DFT results

According to DFT (r2SCAN), a 2D sheet of ordered Sn<sub>0.75</sub>Si<sub>0.25</sub>SSe (remark: doubtful: the cell and its end members may not have kept one structure) has a mixing enthalpy ΔH<sub>mix</sub> with respect to SiSSe and SnSSe in the same 2D structure of 32.61 meV/atom.
At the PET-MAD-S 1.6 (machine-learned potential) level, LiAsSe<sub>2</sub> (C2/m, monoclinic) shows a bulk modulus B of 22 GPa.
According to PBE+D3(BJ), ordered AlSe<sub>0.5</sub>S<sub>0.5</sub> (P-3m1, trigonal) has a ΔE<sub>f</sub> of -0.78 eV per atom.
At the rev-vdW-DF2 level, Ga2TeSe (R3m) (under -1.2% of biaxial strain in the (0001) plane (on the ordered crystal's own axes)) shows a computed largest spacing between adjacent energy levels near the Fermi level of 0.438 eV and a computed energy separation between the highest filled and lowest empty states of 0.438 eV. Measurements on GaTe0.5Se0.5 (alloy, monoclinic, C2/m) find a band gap of 1.8 eV (nanostructure, photoluminescence).
According to DFT (LDA), a (110)-oriented IrNi<sub>2</sub>Cu surface (Pmmm, orthorhombic) (film thickness 6.4 Å) has a D(E) averaged from about 0.2 eV below to about 0.2 eV above E<sub>F</sub> of 1.706 states/eV per atom, a spin polarization ratio near the Fermi energy of -17.21 % and a max. atomic spin moment m<sub>s</sub> of 0.468 Bohr magnetons.
According to RPBE, Ti<sub>3</sub>Co (Pm-3m, cubic) has a ΔE<sub>f</sub> of 0.00 eV per atom.
According to DFT-PBEsol, SnGeSTe (R3m) has an a-axis length of 4.112 Å and a c of 20.52 Å.
According to DFT-PBE, a (010)-oriented Cd<sub>2</sub>MnS<sub>3</sub> surface (Imm2, orthorhombic) (film thickness 18.1 Å) has a max. atomic spin moment m<sub>s</sub> of 4.650 Bohr magnetons.
According to hybrid DFT (HSE06), monoclinic InSe has a computed bandgap energy of 1.21 eV. In experiments on InSe (phase not stated), the band gap is 1.26 eV (bulk).
According to PW91, TaW<sub>2</sub> (Fmmm, orthorhombic) has a computed bandgap energy of 0.00 eV.
At the DFT-PBE level, the (10-10) surface of YAgSi (P-62m) (6.0 Å film) shows a D(E) averaged from about 0.2 eV below to about 0.2 eV above E<sub>F</sub> of 0.416 states/eV per atom.
At the PBE+D3(BJ) level, As<sub>S</sub> in ordered WS<sub>0.5</sub>Se<sub>1.5</sub> (P3m1, trigonal) (1 of 4 replaced) shows an a-axis length of 3.261 Å, a c of 12.49 Å, an average distance from the dopant site to its 3 nearest neighbors of 2.533 Å and a volume change per atom of 0.071 %.
At the MACE-MPA-0+D3(BJ) (machine-learned potential) level, InAl2GaO6 (R3) shows a Hill shear modulus of 104.2 GPa, a VRH Young's modulus of 266.7 GPa, an elastic stiffness c11 of 382.9 GPa, an elastic stiffness c12 of 162.8 GPa, an elastic stiffness c13 of 110.8 GPa and an elastic stiffness c33 of 302.8 GPa.
At the DFT (r2SCAN) level, V<sub>Mo</sub><sup>×</sup> in MoFe<sub>3</sub> (P6<sub>3</sub>/mmc, hexagonal) (24 atoms/cell) (remark: doubtful) shows a D(E) averaged from about 0.4 eV below to about 0.4 eV above E<sub>F</sub> of 0.986 states/eV per atom, a spin polarization ratio near the Fermi energy of -57.47 %, a net spin magnetic moment per cell of 29.69 Bohr magnetons and a max. atomic spin moment m<sub>s</sub> of 2.243 Bohr magnetons.
At the revPBE level, a (111)-oriented VIr<sub>3</sub> surface (Pm-3m, cubic) (film thickness 11.0 Å) shows a D(E) averaged from about 0.2 eV below to about 0.2 eV above E<sub>F</sub> of 0.833 states/eV per atom.
At the rigid-ion Morse (force field) level, a (11-20)-oriented ordered Mg<sub>0.5</sub>Zn<sub>0.5</sub>O surface (P3m1, trigonal) (film thickness 6.6 Å) shows a surface formation energy of 1.27 J m⁻².
According to HSEsol, a (100)-oriented ordered Sc<sub>0.8</sub>In<sub>0.2</sub>N surface (C2/m, monoclinic) (film thickness 18.4 Å) has an E<sub>vac</sub> − E<sub>CBM</sub> of 3.19 eV.
According to DFT-PBEsol, a (110) film of Pt2CdZn (about 8 Å thick) has a work function Φ of 4.66 eV.
According to DFT-PBE, a (10-10)-oriented layered hexagonal AlN surface (P6<sub>3</sub>/mmc, hexagonal) (film thickness 14.3 Å) has a computed direct gap E<sub>g</sub>,dir of 1.893 eV. When AlN (F-43m) is measured, the smallest direct gap is 5.93 eV (film, spectroscopic ellipsometry).
According to DFT-PBEsol, LuScSi2O7 (C2) has a D<sub>calc</sub> of 4.888 g/cc, an average nearest-neighbour interatomic distance of 1.728 Å, an a-axis length of 6.625 Å, a b of 8.645 Å, a c of 4.707 Å and a conventional-cell β of 102.0 deg.
According to DFT-PBE, a 2D sheet of rucklidgeite (PbBi<sub>2</sub>Te<sub>4</sub>) (1L nanosheet) (remark: doubtful: it includes the strain energy of another functional's geometry) has a ΔE<sub>f</sub> of -0.29 eV per atom.
According to hybrid DFT (HSE06), a 2D sheet of ordered In<sub>0.5</sub>Ga<sub>0.5</sub>S (P3m1, trigonal) (N = 2 layers) (remark: doubtful) has an E<sub>vac</sub> − E<sub>CBM</sub> of 4.42 eV.
At the DFT (r2SCAN) level, O<sub>N</sub> in HfNbCN (R3m, rhombohedral) (1 of 7 replaced) shows an a-axis length of 3.185 Å, a c of 15.73 Å, an average distance from the dopant site to its 6 nearest neighbors of 2.360 Å and a volume change per atom of 0.398 %.
According to DFT (LDA), a film, in (001) orientation, of PbSe (~9 Å thick, outermost Pb replaced by Sn) has a computed direct gap E<sub>g</sub>,dir of 0.296 eV.